First-principles data

With PET-OMat-S (machine-learned potential), we obtain for GaTiW6 in Amm2 (remark: without LO-TO splitting) a top optical phonon of 273 cm-1.
With DFT-PBEsol, we obtain for Cs2PbSSe3Zn2 in Cm (remark: without LO-TO splitting) a top optical phonon of 243 cm-1.
Calculations on Ca2NI in P63/mmc (+2% biaxial strain in the (10-10) plane) with DFT-PBEsol (remark: without LO-TO splitting) yield a top optical phonon of 456 cm-1.
Calculations on MgN4Sc2Zr in I-42m with r²SCAN+D3(BJ)-ATM (remark: without LO-TO splitting) yield a top optical phonon of 699 cm-1.
Calculations on C4MoW4 in I4/m (keeping the Ta4MoC4 lattice) with PET-MAD-S 1.6 (machine-learned potential) (remark: without LO-TO splitting) yield a top optical phonon of 650 cm-1.
With hybrid DFT (HSE06), we obtain for GaNPSb in P3m1 (keeping the GaAlNP lattice) (remark: without LO-TO splitting) a top optical phonon of 675 cm-1.
With DFT (r2SCAN), we obtain for ScZn2 in P6/mmm (-3% biaxial strain in the (0001) plane, other dimensions held) (remark: without LO-TO splitting) a top optical phonon of 259 cm-1.
Calculations on ordered Cs0.75K0.25AgO in P1 with SevenNet-l3i5 (machine-learned potential) (remark: without LO-TO splitting) yield a top optical phonon of 479 cm-1.
With MACE-MPA-0 (machine-learned potential), we obtain for AsHfPTa in P-6m2 (remark: without LO-TO splitting) a top optical phonon of 340 cm-1.
With DFT-PBEsol, we obtain for Sc2CH2 in P-3m1 (+0.5% biaxial strain in the (0001) plane) (remark: without LO-TO splitting) a top optical phonon of 1143 cm-1.
Calculations on ordered RuNiGe0.5Si0.5 in P4mm with DFT-PBEsol (remark: without LO-TO splitting) yield a top optical phonon of 414 cm-1.
Calculations on TiAl3 (titanium trialuminide) in Pm-3m (keeping the TiRu3 lattice) with DFT (r2SCAN) (remark: without LO-TO splitting) yield a top optical phonon of 424 cm-1.
Calculations on kesterite AgCuSe4SnZn with DFT-PBEsol (remark: without LO-TO splitting) yield a top optical phonon of 216 cm-1.
Calculations on chalcopyrite cadmium germanium arsenide (uniaxially strained by -3% along [110]) with GAM (remark: without LO-TO splitting) yield a top optical phonon of 240 cm-1. In the lab, CdGeAs2 (I-42d) shows a highest zone-centre phonon of 274 cm⁻¹ (at room temperature, by Raman scattering, on a slice of an ingot).
With DFT (r2SCAN), we obtain for Al5As4Bi3In2 in R3m (remark: without LO-TO splitting) a top optical phonon of 362 cm-1.
With PET-OMat-S (machine-learned potential), we obtain for HfTi2Si6 in C222 (remark: without LO-TO splitting) a top optical phonon of 373 cm-1.
Calculations on Pb3SnS4 in R-3m (at 4 GPa) with DFT-PBEsol (remark: without LO-TO splitting) yield a top optical phonon of 250 cm-1.
Calculations on Ir5Ta3 in Amm2 (at 12 GPa) with PET-MAD-S 1.6 (machine-learned potential) (remark: without LO-TO splitting) yield a top optical phonon of 227 cm-1.
With GFN1-xTB (tight binding), we obtain for ordered Sn0.125Ge0.625Si0.25 in Cmm2 (+4.5% biaxial strain in (001), no Poisson relaxation) (remark: without LO-TO splitting) a top optical phonon of 290 cm-1.
Calculations on CoFe2 in Fd-3m with hybrid DFT (HSE06) (remark: doubtful; without LO-TO splitting) yield a top optical phonon of 453 cm-1.
With DFT (r2SCAN), we obtain for Au3Ag2 in C2/m (-1.2% biaxial strain in the (001) plane) (remark: without LO-TO splitting) a top optical phonon of 155 cm-1.
Calculations on Cl4CsKPd in Pmmm (-3% equibiaxial strain in (001)) with DFT (r2SCAN) (remark: without LO-TO splitting) yield a top optical phonon of 325 cm-1.
With hybrid DFT (HSE06), we obtain for GdCuMnGe2 in I-4m2 (remark: without LO-TO splitting) a top optical phonon of 254 cm-1.
Calculations on HfTe in I4_1md (strained +4.5% in shear between [110] and [001]) with DFT-PBEsol (remark: without LO-TO splitting) yield a top optical phonon of 192 cm-1.